r²SCAN gives ScZrBi (I4/mmm) an E<sub>form</sub> of -0.6 eV atom⁻¹.
GGA-PBEsol predicts that Co2B (I4/mcm) has an aggregate shear-wave velocity V<sub>S</sub> of 3.690 km/s and a Θ<sub>D</sub> (elastic) of 605.8 K.
AM05 predicts that sodium selenate (#63) has a mean atomic volume of 15 Å³ per atom. Measurements on Na2SeO4 (Fddd) find a volume of 13.94 Å³/atom (diffraction).
HSE06+D3(BJ) gives C<sub>12</sub>H<sub>16</sub>CdN<sub>2</sub>S<sub>8</sub> (#12) a computed minimum vertical band gap of 2.329 eV.
GGA-PBEsol predicts that Ti2Pd3 (Cmcm) has a mean atomic volume of 15 Å³ per atom. In experiments on it, the volume is 15.33 Å³/atom (diffraction).
DFT-LDA gives O<sub>6</sub>SeY<sub>2</sub> (#121) (-3% (110) biaxial strain) a computed energy gap of 3.6 eV.
MACE-MPA-0 (machine-learned potential) predicts that CoSi<sub>2</sub>V<sub>5</sub> (#115) (uniaxial strain ∥ [110]: +3.6%) has a mean atomic volume of 12 Å³ per atom.
GGA-PBEsol predicts that CoFe<sub>6</sub>NiPt<sub>2</sub> (#99) (P = 5 GPa) has a computed energy gap of 0.0 eV.
HSE predicts that Cd<sub>3</sub>MnTe<sub>4</sub> (#160) (FM) has a magnetic moment per atom of 0.6 μB per atom.
DFT-LDA predicts that AgBr<sub>4</sub>CuZn (#1) (ordered, space group P1, 50% unlike pairs) (remark: doubtful: it includes the strain energy of another functional's geometry) has an E<sub>form</sub> of -0.7 eV atom⁻¹.
GGA-PBEsol predicts that HfIr<sub>6</sub>Sn (#65) (chemically ordered, P4/mmm) has a mean atomic volume of 15 Å³ per atom.
EAM (force field) gives CoMoTi<sub>2</sub> (#225) a mean atomic volume of 16 Å³ per atom.
r²SCAN gives intermetallic Zr2MoAg (P4/mmm) a near-Fermi-level density of states (DOS, window half-width ≈ 0.2 eV) of 0.817 states/eV per atom and an average Fermi velocity of 3.968 10⁵ m/s.
r²SCAN gives BaSrZr2As4O16 (C2/m) (+3.6% shear strain between [010] and [001]) (remark: doubtful) an orientationally averaged effective hole mass (harmonic average) of 4.163 m_0.
PBEsol+DMFT predicts that CrS<sub>4</sub>Zn<sub>2</sub> (#1) (remark: not the ground state) has a largest persistent d-electron local moment in the paramagnet of 1.255 μ_B and a largest instantaneous d-shell moment m<sub>inst</sub> of 2.183 μ_B.
SCAN predicts that Al5B2P2As5 (R3m) (+2% biaxial strain in the (0001) plane) has an orientationally averaged effective hole mass (harmonic average) of 0.292 m_0.